DFT results

alpha-cristobalite SiO2 (P41212), neutral O vacancy, 24-atom cell, O-rich by PBE => formation energy E_f 5.1 eV
rhombohedral PbTiO3 (No. 160) by PBE => length of lattice vector a 5.640 Å, density 7.783 g/cc, mean nearest-neighbor separation 1.997 Å, average bond length from Pb to its 12 closest atoms 2.859 Å [experimental value: PbTiO3 (P4mm): density 7.9 g/cm³ (single crystal)]
wurtzite AlN (P63mc), (10-10) surface, 16.2 Å film by MACE-MPA-0+D3(BJ) (machine-learned potential) => surface energy per unit area 2.5 J/m²
LiPt (P-6m2) by PBE => V/N 14 A^3/atom [experimental value: volume 13.62 Å³/atom (diffraction)]
Zr4CN3 (Pm-3m) by PBEsol => Hill-averaged shear modulus G_H 166.6 GPa, Young's modulus (Voigt–Reuss–Hill average) 412.5 GPa, energy of mixing ΔE_mix (reference states: ZrN and ZrC, both in space group Fm-3m) -26.95 meV atom⁻¹, Poisson's ratio (Hill) 0.238, polycrystalline longitudinal sound velocity 8.187 km/s, transverse acoustic velocity v_T in polycrystalline form 4.799 km/s
Ta (Im-3m), (001) surface, 8.2 Å film by PBEsol => E_vac − E_F 3.9 eV [experimental value: work function 4.15 eV (single crystal, (001) face)]
InP, film, in (110) orientation,, about 10 Å thick, with Sb for the outermost P by PBEsol => mean nearest-neighbor separation 2.563 Å, thickness between the outermost atoms 9.540 Å, nearest-neighbour separation between a substitutional atom and the host film 2.733 Å
ScInS3 (Cm) by PET-OMat-S (machine-learned potential) => formation energy -1.2 eV/atom
rhombohedral Ti2CN (No. 166), (10-10)-oriented surface, 4.3 Å film by r2SCAN => DOS within ~0.2 eV of E_F 0.731 states/eV per atom
zinc-blende SiGe (F-43m), (110) surface, 6.0 Å film, hydrogen-capped by LDA => IP 4.5 eV
HfTe2 (P-3m1) by r2SCAN (remark: doubtful: it includes the strain energy of another functional's geometry) => formation energy -1.0 eV/atom
cubic TiPtPb (No. 216) by PBEsol => length of lattice vector a 6.258 Å, density 12.20 g/cc, mean nearest-neighbor separation 2.710 Å, average bond length from Pb to its 4 closest atoms 2.710 Å
monoclinic In2Al5Ga3Sb10 (No. 6) by PET-OMat-S (machine-learned potential) => incompressibility 43 GPa
monoclinic Mg2Cd2HgTe3Se2 (No. 5) by HSE06@PBE => theoretical bandgap 1.6 eV
monoclinic ZnS (No. 8) by PBEsol => length of lattice vector a 6.564 Å, lattice constant b 3.789 Å, lattice constant c 15.66 Å
tetragonal LiMg6MnO8 (No. 123), neutral V_O (next to 2 Li and 4 Mg), 32-atom cell, from the pure elements by PBE (remark: doubtful: it includes the strain energy of another functional's geometry) => formation energy E_f 5.9 eV
trigonal Hf2ZrC3 (No. 164) by LDA => DOS within ~0.4 eV of E_F 0.151 states/eV per atom
ScGaO3 (C2/m) by PBE => m_e* 0.43 mₑ
Ta2NbVO10 (Pm) by PET-OMat-S (machine-learned potential) => maximum zone-centre phonon frequency ω_max of the modelled cell 856.8 1/cm
BeGePAs (R3m), (11-20) surface, 9.5 Å film by PBE => mean nearest-neighbor separation 2.234 Å, distance between the top and bottom atomic planes of the slab 8.190 Å, closest atom–atom distance 2.153 Å
MgV2O6 (C2/m), (110) surface, 9.8 Å film by LDA (remark: doubtful: it includes the strain energy of another functional's geometry) => surface energy per unit area 0.8 J/m²
SC16 AlAs, neutral Al_i, 32-atom cell by PBEsol => displacement d_max of the most displaced host atom 1.692 Å
tetragonal YScInN3 (No. 107) by r2SCAN+rVV10 => V/N 13 A^3/atom
C15 ZrV2 (No. 227), Mn_V, 1 in 16 by r2SCAN => substitution energy E_sub -0.9 eV